{"formula": "F₃Li₃MoO₃", "sg": "R3", "case": "biaxially strained by -1% in the (0001) plane", "xc": "HSE06", "calculated E_g^dir [eV]": 5.766}
{"formula": "BeCd₂HgTe₄", "sg": "I4̄2m", "xc": "WC", "electron effective mass [m₀]": 0.06}
{"formula": "lithium niobite (LiNbO₂)", "case": "biaxially strained by -1% in the (101̄0) plane", "xc": "PBEsol", "static relative permittivity": 14.3}
{"formula": "Hf2Sn2O", "sg": "P4/mmm", "xc": "HSE06", "calculated band gap E_g [eV]": 0.00}
{"formula": "O₄SbSc", "sg": "Cmmm", "xc": "PBEsol", "volume [Å3/atom]": 11.9}
{"formula": "RhTa", "sg": "P4/mmm", "case": "lattice fixed to that of VRh", "xc": "HSE06", "remark": "without LO-TO splitting", "ω_max(Γ) [cm^-1]": 287}
{"formula": "AuNTi₃", "sg": "Pm3̄m", "case": "biaxially strained by +1% in the (001) plane", "xc": "PBEsol", "DOS within ~0.2 eV of E_F [states/eV per atom]": 0.955, "electron spin polarization in an energy window around E_F [%]": 22.66, "largest local magnetic moment (spin contribution) [μB]": 0.162, "strain energy [meV atom⁻¹]": 2.570, "average of the two in-plane principal stresses (tension taken as positive) [GPa]": 3.328}
{"formula": "BaGa₂Se₂Te₂", "sg": "Cccm", "xc": "LDA", "volume [Å3/atom]": 30.3}
{"formula": "HfLi₂Se₅Sr₂", "sg": "C2/m", "case": "biaxially strained by -0.5% in the (001) plane", "xc": "PBEsol", "strain energy [meV atom⁻¹]": 0.351, "average of the two in-plane principal stresses (tension taken as positive) [GPa]": -0.480}
{"formula": "AlInS₃", "sg": "R3m", "case": "biaxially strained by +0.75% in the (0001) plane", "xc": "vdW-DF2", "volume [Å3/atom]": 24.9}
{"formula": "As₂Hg₃I₂", "sg": "C2/m", "xc": "r2SCAN+D3(BJ)", "volume [Å3/atom]": 31.2}
{"formula": "RhSn", "sg": "P6₃/mmc", "xc": "HSE06", "remark": "without LO-TO splitting", "ω_max(Γ) [cm^-1]": 213}
{"formula": "BaSiF6", "sg": "R-3m", "case": "+2% uniaxial strain along [0001]", "xc": "LDA", "calculated E_g^dir [eV]": 7.710}
{"formula": "GeSe (germanium(II) selenide)", "sg": "P3m1", "xc": "HSE06", "calculated E_g^dir [eV]": 1.411, "experimental value": "GeSe (Pnma): smallest direct gap 1.15 eV (single crystal, room-temperature absorption)"}
{"formula": "AsCaHMg", "sg": "P4/nmm", "xc": "PBEsol", "c13 [GPa]": 30.48, "c33 [GPa]": 55.10, "c44 [GPa]": 31.46, "Poisson's ratio (Voigt–Reuss–Hill average)": 0.228, "longitudinal wave velocity of the polycrystalline aggregate [km s⁻¹]": 5.167, "S-wave velocity of the polycrystalline material [km s⁻¹]": 3.067}
{"formula": "InAl5P4As2", "sg": "P3m1", "case": "on the lattice of InAl5P4Sb2", "xc": "PBEsol", "lowest optical phonon frequency at Γ (imaginary shown as negative) [cm^-1]": 40.90}
{"formula": "GeMg₆O₈", "sg": "Fm3̄m", "xc": "PBEsol", "electron effective mass [m₀]": 0.36}
{"formula": "Lu2C3N6", "sg": "R-3c", "case": "+0.8% uniaxial strain along [1-100]", "xc": "HSE06", "calculated band gap E_g [eV]": 5.41}
{"formula": "Cd₃Mg₂S₄Se", "sg": "R3m", "case": "+1.5% biaxial (101̄0) strain at constant perpendicular cell length", "xc": "HSE06", "calculated band gap E_g [eV]": 1.98}
{"formula": "GeNi₂Ru₂Si₃Sr₂", "sg": "C2", "case": "biaxially strained by +0.75% in the (001) plane", "xc": "r2SCAN+rVV10", "volume [Å3/atom]": 17.7}
{"formula": "AgAl₅Ga₂", "sg": "Fmmm", "xc": "MS-PBEl", "DOS within ~0.2 eV of E_F [states/eV per atom]": 0.322}
{"formula": "Cu₃GaNiZr", "sg": "R3m", "xc": "r2SCAN", "volume [Å3/atom]": 13.4}
{"formula": "C₂MoZr", "sg": "P6₃/mmc", "xc": "HSE12+SOC", "volume [Å3/atom]": 11.2}
{"formula": "BBaN₃Sr₂", "sg": "P4/mmm", "xc": "r2SCANh", "volume [Å3/atom]": 19.0}
{"formula": "Cs2Ag3H5", "sg": "C2/m", "xc": "r2SCAN", "volume [Å3/atom]": 19.2}
{"formula": "GaInSeTe", "sg": "P3m1", "case": "biaxially strained by -0.5% in the (0001) plane", "xc": "HSE06+D3", "calculated band gap E_g [eV]": 0.95}
{"formula": "α-PbO", "sg": "P4/nmm", "case": "+3% uniaxial strain along [001]", "xc": "DD-PBE0", "calculated E_g^dir [eV]": 3.174, "experimental value": "unstrained PbO (P4/nmm): smallest direct gap 2.84 eV (300 K, optical absorption)"}
{"formula": "Sr₂NH (strontium nitride hydride)", "sg": "P3̄m1", "xc": "MACE-MPA-0 (machine-learned potential)", "volume [Å3/atom]": 20.6}
{"formula": "Al₄LaNb₂", "sg": "I4/mmm", "xc": "OFR2", "DOS within ~0.2 eV of E_F [states/eV per atom]": 0.835}
{"formula": "Hf₅Mg₃N₃Zr", "sg": "Cm", "xc": "PBEsol", "heat of formation [eV per atom]": -0.93}
{"formula": "Ga₇P₄Sb₃", "sg": "R3m", "xc": "PET-OMAD-S (machine-learned potential)", "volume [Å3/atom]": 23.5}
{"formula": "As₅B₂GaIn₂", "sg": "Cm", "xc": "AM05", "remark": "doubtful: it includes the strain energy of another functional's geometry", "ΔE_mix vs. Cm GaB₄As₅ and Cm GaIn₄As₅ [meV atom⁻¹]": 169.7}